Task: estimate the r²SCAN+rVV10 result for monoclinic Ba2 Bi1 I1 O3 (P2/m).
Answer: volume 26.9 Å³/atom

Task: estimate the r²SCAN+D4 result for orthorhombic Cl1 H3 Si1 (Cmc2₁).
Answer: volume 17.0 Å³/atom

Task: estimate the GGA-PBE result for orthorhombic MgHf₂O₅ (magnesium hafnium oxide) (Cmcm).
Answer: volume 13.6 Å³/atom

Task: estimate the r²SCAN result for hexagonal Mn-Pd-Ga compound MnPdGa (P6₃/mmc).
Answer: volume 14.9 Å³/atom

Experiment gives BaNi2Si2 (Cmcm) a volume of 19.70 Å³/atom (diffraction).
Q: What does GGA-PBE give for orthorhombic BaNi₂Si₂ (barium nickel silicide) (Cmcm)?
A: The volume is 20.0 Å³/atom.

Task: estimate the r²SCAN result for monoclinic Li₂LuScO₄ (lithium lutetium scandium oxide) (P2/c).
Answer: volume 10.9 Å³/atom

Task: estimate the r²SCAN result for BaBiTaO6 (P-6c2).
Answer: volume 16.6 Å³/atom

Task: estimate the r²SCAN+rVV10 result for monoclinic LaAcBiI₅ (lanthanum actinium bismuth iodide) (C2/m).
Answer: volume 39.9 Å³/atom

Q: What does r²SCAN give for hexagonal Mn1 O1 S1 Sr1 (P6₃mc)?
A: The volume is 19.8 Å³/atom.

Task: estimate the r²SCAN result for tetragonal LiTlO₂ (lithium thallium oxide) (I4₁/amd).
Answer: volume 12.0 Å³/atom

Task: estimate the r²SCAN result for tetragonal C1 N2 Np2 Y1 (P4/nmm).
Answer: volume 15.4 Å³/atom

Q: What does r²SCAN give for rhombohedral Pa-Al compound PaAl₃ (R3̄m)?
A: The volume is 19.5 Å³/atom.

Q: What does r²SCAN+U give for BaPt(BO3)2 (R-3) (no spin)?
A: The volume is 12.5 Å³/atom.

Task: estimate the r²SCAN+rVV10 result for tetragonal MgInGaTe₄ (magnesium indium gallium telluride) (I4̄).
Answer: volume 33.3 Å³/atom

Q: What does r²SCAN give for monoclinic Na₇Cu₄As₄ (sodium copper arsenide) (Pm)?
A: The volume is 21.8 Å³/atom.

Q: What does r²SCAN+rVV10 give for Be9B2C2 (P4/mmm)?
A: The volume is 7.1 Å³/atom.

Experiment gives LiSrSb (Pnma) a volume of 27.29 Å³/atom (diffraction).
Q: What does r²SCAN give for orthorhombic LiSrSb (lithium strontium antimonide) (Pnma)?
A: The volume is 27.6 Å³/atom.

Q: What does LAK give for hexagonal Rb₂KP (rubidium potassium phosphide) (P6₃/mmc)?
A: The volume is 37.6 Å³/atom.

Q: What does r²SCAN give for RbKYNbO5 (P4/nmm)?
A: The volume is 16.3 Å³/atom.

Task: estimate the r²SCAN+rVV10 result for monoclinic Ag1 Br6 Na2 Sb1 (C2/m).
Answer: volume 28.9 Å³/atom

In experiments on Sr2MnWO6 (P21/c), the volume is 12.92 Å³/atom (diffraction).
Q: What does r²SCAN give for Sr2MnWO6 (P21/c)?
A: The volume is 12.9 Å³/atom.

Q: What does r²SCAN+rVV10 give for orthorhombic Cs2 Sb2 Si1 (Ibam)?
A: The volume is 42.1 Å³/atom.

Q: What does r²SCAN+rVV10 give for SnI3 (R-3)?
A: The volume is 39.8 Å³/atom.

Experimentally, CrF2 (P21/c) has a volume of 12.96 Å³/atom (diffraction).
Q: What does r²SCANh give for monoclinic CrF₂ (chromium fluoride) (P2₁/c)?
A: The volume is 13.0 Å³/atom.